Simulation summary

* Cs2LiIrC6N6 (Fm-3m), +1.2% biaxial strain parallel to (001): GGA-PBEsol volume 19 Å³ per atom [measured: unstrained Cs2LiIrC6N6 (Fm-3m): volume = 19.25 Å³/atom (diffraction)]
* ordered Ge0.5Si0.5O2 (Cmmm): PET-OMAD-S+D3(BJ) (machine-learned potential) volume 9 Å³ per atom
* Ta4Al3Ru (Im-3m): r²SCAN volume 16 Å³ per atom
* ordered Hf0.5Ti0.5O2 (R-3m): MACE-MPA-0 (machine-learned potential) volume 10 Å³ per atom